First-principles data

- SrY2Sn9 [P4/mmm], neutral Sn vacancy (site 4 of 4), 24-atom cell: HSE06 N(E) within ~0.4 eV of E$_F$ 0.408 states/eV per atom
- tetragonal Ba-Sr-Mg compound Ba$_2$SrMg [#123], indium dopant on a magnesium site, 1 out of 8: PBEsol N(E) within ~0.4 eV of E$_F$ 1.271 states/eV per atom
- Co2Al5 [P63/mmc], Zn substituting for Co (6-fold site), 1 in 8: r2SCAN N(E) within ~0.4 eV of E$_F$ 0.306 states/eV per atom
- orthorhombic Ti-Nb-Mo compound TiNbMo$_5$ [#42], chromium dopant on a molybdenum site (site 4 of 5), x_Cr = 10%: PBEsol N(E) within ~0.4 eV of E$_F$ 0.831 states/eV per atom
- In3Ga3S8 [Imm2], neutral In vacancy (4-fold site), 28-atom cell: PBEsol N(E) within ~0.4 eV of E$_F$ 0.111 states/eV per atom
- scandium telluride (ScTe$_3$), nanosheet: mBEEF N(E) within ~0.4 eV of E$_F$ 0.243 states/eV per atom
- monoclinic hafnium zirconium nitride (Hf$_4$Zr$_3$N$_7$) [#12], neutral oxygen interstitial, 42 atoms/cell: PBEsol N(E) within ~0.4 eV of E$_F$ 0.292 states/eV per atom
- D03 trimanganese silicide: HSE12s N(E) within ~0.4 eV of E$_F$ 0.471 states/eV per atom, electron spin polarization in an energy window around E$_F$ -60.31 %, maximum atom-resolved spin moment 4.371 Bohr magnetons [experiment: ordered moment = 0.19 μB (single crystal, for Mn, single-crystal neutron diffraction)]
- Fe5Al3B2 [P4/mbm]: r2SCAN N(E) within ~0.4 eV of E$_F$ 0.616 states/eV per atom, electron spin polarization in an energy window around E$_F$ -24.63 %, maximum atom-resolved spin moment 1.761 Bohr magnetons
- monoclinic GaIn$_2$AlMg$_{10}$Ca$_2$ [#5]: HSE06 (remark: doubtful) N(E) within ~0.4 eV of E$_F$ 0.276 states/eV per atom
- tetragonal La-Zr compound LaZr$_8$ [#139]: LDA N(E) within ~0.4 eV of E$_F$ 1.451 states/eV per atom
- cubic copper bismuth oxide (Cu$_6$BiO$_8$) [#225], neutral oxygen vacancy, 30 atoms/cell: HSE06 N(E) within ~0.4 eV of E$_F$ 0.369 states/eV per atom